First-principles data

compound & symmetry & case & theory & volume [Å³/atom] & experiment \\
\hline
PdSi & P2$_{1}$3 & - & DFT (PBE) & 14.5 & PdSi (Pnma): volume 14.65 Å³/atom (diffraction) \\
Ge2Si3 & C2/m & +1.2% biaxial strain in the (001) plane & DFT (PBEsol) & 21.5 & - \\
Cu$_{2}$ScGaO$_{4}$ & P$\bar{3}$m1 & - & DFT-LDA & 11.4 & - \\
SrAsNO$_{2}$ & P4/mmm & - & MACE-MPA-0 (machine-learned potential) & 11.9 & - \\